DFT results

monoclinic KNaAu$_2$O$_4$ (#12)
functional: r2SCAN meta-GGA
volume: 14.9 A^3/atom

hexagonal NiZn$_2$Ga (#194)
functional: r2SCAN meta-GGA
volume: 13.7 A^3/atom

hexagonal WO$_3$ (#176)
functional: r2SCAN+U
volume: 15.4 A^3/atom
observed: WO3 (P21/c): volume = 13.24 Å³/atom (diffraction)

orthorhombic Zn$_2$Pt$_2$SnO$_8$ (#58)
functional: r2SCAN meta-GGA
volume: 12.3 A^3/atom

rhombohedral In$_7$As$_5$S$_3$ (#160)
functional: r2SCAN meta-GGA
volume: 28.3 A^3/atom

cubic Co$_2$PdTe$_4$ (#227)
functional: r2SCAN meta-GGA
volume: 22.2 A^3/atom

hexagonal LiCaPO$_4$ (#173)
functional: r2SCAN meta-GGA
volume: 11.6 A^3/atom
observed: LiCaPO4 (P31c): volume = 11.63 Å³/atom (diffraction)

orthorhombic TiNbN$_4$ (#63)
functional: r2SCAN meta-GGA
volume: 11.3 A^3/atom

tetragonal CdAu$_2$SiTe$_4$ (#121)
functional: r2SCAN+rVV10
volume: 30.4 A^3/atom

monoclinic KAsSeS (#9)
functional: r2SCAN+rVV10
volume: 29.1 A^3/atom

hexagonal Li$_2$S (#194)
functional: HSE06+D3
volume: 14.3 A^3/atom
observed: Li2S (Fm-3m): volume = 15.62 Å³/atom (diffraction)

rhombohedral ThFeCo$_3$Sn$_3$Sb$_9$ (#146)
functional: r2SCAN+rVV10
volume: 21.9 A^3/atom